First-principles data

Compound, Space group, System, Method, Remark, Result, experiment
In4N2AsSb, "P-4m2, no. 115", "uniaxial [100] strain of +1.5%, laterally clamped", DFT (r2SCAN), -, mean distance to the nearest neighbour 2.371 Å; shortest distance from As to its first shell of neighbours 2.585 Å; longest distance from As to its first shell of neighbours 2.588 Å, -
lead metastannate, "R-3, no. 148", -, DFT (r2SCAN), -, lattice constant a 5.448 Å; lattice constant c 20.06 Å; density 7.225 g/cm³; mean distance to the nearest neighbour 2.112 Å, PbSnO3 (phase not stated): density 8.1 g/cm³
uranium dibismuthide, "P4/nmm, no. 129", -, PBEsol+SOC, not the ground state, "density of states within about 0.2 eV of the Fermi level 1.970 states/eV per atom; largest spin moment on one atom 1.551 μB; largest orbital moment on one atom, in size 2.912 μB", ordered moment 2.1 μB (for U)
Sr2ZnO3, "P-3m1, no. 164", lattice parameters set to Ca2ZnO3 values, WC, -, calculated smallest direct gap 3.390 eV, -